spinel CuTi$_2$S$_4$ (No. 227) was studied in PBEsol, where its unit cell dimension a equals 9.874 Å, its density ρ equals 3.968 g cm⁻³, its average nearest-neighbor distance ⟨d$_{NN}$⟩ equals 2.272 Å and its average nearest-neighbor distance around Ti (CN = 6) equals 2.428 Å. Experiment gives it a = 9.994 Å (spinel).
SnSiO$_4$ (No. 65) was studied in PBE, where its unit cell dimension a equals 6.327 Å, its lattice parameter b equals 6.505 Å, its lattice parameter c equals 2.977 Å, its density ρ equals 5.713 g cm⁻³, its average nearest-neighbor distance ⟨d$_{NN}$⟩ equals 1.854 Å and its shortest nearest-neighbor distance equals 1.776 Å.
Ca3CTe (Pm-3m) was studied in PBE, where its unit cell dimension a equals 5.033 Å.
Nb$_{\mathrm{Ti}}$ in TiSi (No. 65) (6.25% Nb substitution) was studied in PBEsol, where its unit cell dimension a equals 3.594 Å, its lattice parameter b equals 4.172 Å, its lattice parameter c equals 3.789 Å, its average distance from the dopant site to its 12 nearest neighbors equals 2.752 Å and its change in cell volume per atom equals 0.648 %.
Within PBEsol, Ga$_5$As$_4$Bi (No. 8) is found to have a unit cell dimension a of 7.092 Å, a lattice parameter b of 20.50 Å and a lattice parameter c of 4.081 Å.
Ga$_2$NAs (No. 115) was studied in PBEsol, where its unit cell dimension a equals 3.589 Å, its lattice parameter c equals 5.093 Å, its density ρ equals 5.780 g cm⁻³, its average nearest-neighbor distance ⟨d$_{NN}$⟩ equals 2.133 Å and its average nearest-neighbor distance around Ga (CN = 2) equals 2.054 Å.
Within PBEsol, Au$_{\mathrm{Ag}}$ in Sr$_2$PtAgAs$_2$ (No. 187) (1-in-4 replacement) is found to have a unit cell dimension a of 4.339 Å, a lattice parameter c of 8.742 Å, an average distance from the dopant site to its 3 nearest neighbors of 2.515 Å and a change in cell volume per atom of 0.037 %.
Within PBE, Mo$_{\mathrm{Ti}}$ (site 1 of 3) in ZrTiN$_2$ (No. 6) (1-in-6 replacement) is found to have a unit cell dimension a of 4.457 Å, a lattice parameter b of 4.455 Å, a lattice parameter c of 7.046 Å, an average distance from the dopant site to its 6 nearest neighbors of 2.268 Å and a change in cell volume per atom of 0.267 %.
Within PBEsol, TiMo$_2$ (No. 69) is found to have a unit cell dimension a of 3.118 Å, a lattice parameter b of 4.517 Å, a lattice parameter c of 13.12 Å, a density ρ of 8.620 g cm⁻³, an average nearest-neighbor distance ⟨d$_{NN}$⟩ of 2.670 Å and a shortest nearest-neighbor distance of 2.655 Å.
ZrNb3B8 (P6/mmm) was studied in r2SCAN, where its unit cell dimension a equals 6.235 Å and its lattice parameter c equals 3.377 Å.
Within PBE+D3(BJ), Re$_{\mathrm{Mo}}$ in MoWS$_4$ (No. 187) (-1% biaxial strain in the (0001) plane, 1/4 doping) is found to have a unit cell dimension a of 3.119 Å, a lattice parameter c of 12.10 Å, an average distance from the dopant site to its 6 nearest neighbors of 2.389 Å and a change in cell volume per atom of -0.410 %.
Within r2SCAN, B$_2$Al$_3$P$_4$As (No. 160) is found to have a unit cell dimension a of 3.637 Å and a lattice parameter c of 45.66 Å.
TiVSi4 (F222) was studied in PBE, where its unit cell dimension a equals 4.692 Å, its lattice parameter b equals 8.126 Å, its lattice parameter c equals 8.461 Å, its density ρ equals 4.348 g cm⁻³, its average nearest-neighbor distance ⟨d$_{NN}$⟩ equals 2.502 Å and its shortest nearest-neighbor distance equals 2.491 Å.
Within PBEsol, half-Heusler LuNiSb is found to have a unit cell dimension a of 6.184 Å, a density ρ of 9.983 g cm⁻³, an average nearest-neighbor distance ⟨d$_{NN}$⟩ of 2.678 Å and a shortest nearest-neighbor distance of 2.678 Å. In experiments on it, a = 6.219 Å (diffraction).
Te$_{\mathrm{Se}}$ in Cd$_2$SSe (No. 166) (1-in-7 replacement) was studied in PBE, where its unit cell dimension a equals 3.998 Å, its lattice parameter c equals 19.62 Å, its average distance from the dopant site to its 6 nearest neighbors equals 2.972 Å and its change in cell volume per atom equals 1.754 %.
Within PBEsol, HfZrN2 (P-6m2) is found to have a unit cell dimension a of 3.142 Å and a lattice parameter c of 5.413 Å.
Within PBEsol, Ga$_3$PAs$_2$ (No. 186) is found to have a unit cell dimension a of 3.934 Å and a lattice parameter c of 19.48 Å.
Mg$_4$ZnSe$_5$ (No. 87) was studied in PBE, where its unit cell dimension a equals 8.666 Å and its lattice parameter c equals 5.481 Å.
Nb$_2$SC MAX phase (No. 194) was studied in PBEsol, where its unit cell dimension a equals 3.265 Å, its lattice parameter c equals 11.56 Å, its density ρ equals 7.151 g cm⁻³, its average nearest-neighbor distance ⟨d$_{NN}$⟩ equals 2.289 Å and its shortest nearest-neighbor distance equals 2.189 Å. Measurements on it find a = 3.299 Å (293 K, powder XRD).
Within PBEsol, Cl$_{\mathrm{Br}}$ in PbFBr (No. 129) (1-in-8 replacement) is found to have a unit cell dimension a of 4.129 Å, a lattice parameter c of 7.525 Å, an average distance from the dopant site to its 13 nearest neighbors of 3.369 Å and a change in cell volume per atom of -0.921 %.
Ge9Si (R3m) was studied in PBEsol, where its unit cell dimension a equals 4.004 Å and its lattice parameter c equals 48.97 Å.
Within PBEsol, P$_{\mathrm{C}}$ (next to 2 Nb and 4 Ta) in TaNbC$_2$ (No. 25) (1-in-16 replacement) is found to have a unit cell dimension a of 2.888 Å, a lattice parameter b of 3.049 Å, a lattice parameter c of 5.284 Å, an average distance from the dopant site to its 6 nearest neighbors of 2.420 Å and a change in cell volume per atom of 2.596 %.
Within PBE+D3(BJ), Pt$_2$SSe$_3$ (No. 156) is found to have a unit cell dimension a of 7.449 Å and a lattice parameter c of 9.546 Å.
Within PBE, a free-standing 2D crystal of Ge$_2$S$_3$Se is found to have a unit cell dimension a of 3.491 Å, a lattice parameter b of 6.036 Å and a thickness excluding van der Waals radii of 2.940 Å.